Benchmark for Wadsley–Roth Nb12WO33

### Highest zone-center phonon (calculated without LO-TO splitting)
| source | value | notes |
|---|---|---|
| experiment | 992 cm⁻¹ | powder, Raman spectroscopy |
| r2SCAN meta-GGA | 1008 cm⁻¹ | calculated |